We ran GGA-PBE on EuIn2 in P63/mmc and found that its cell volume per atom is 29 Å^3/atom. In experiments on it, the volume is 28.11 Å³/atom (diffraction).

When MnWO3F3 in P1 is calculated with r2SCAN+U, the theoretical minimum direct band gap is 1.51 eV.

When Ni₂YB₂ in #15 is calculated with GGA-PBE, the cell volume per atom is 12 Å^3/atom.

We ran r2SCAN+rVV10 on NbBr₂Cl₂ in #71 and found that its formation enthalpy is -1.3 eV/atom.

We ran GGA-PBE on Sn₂Ni₃Sm in #189 and found that its shear modulus G is 35.3 GPa and its modulus of elasticity is 95 GPa.

We ran GGA-PBE on LiNi7 in Fm-3m and found that its cell volume per atom is 11 Å^3/atom.

When TlAgP2S6 in P-31c is calculated with r2SCAN+rVV10, the formation enthalpy is -0.3 eV/atom.

We ran r2SCAN meta-GGA on NaBrO₄ in #88 and found that its theoretical minimum direct band gap is 3.89 eV.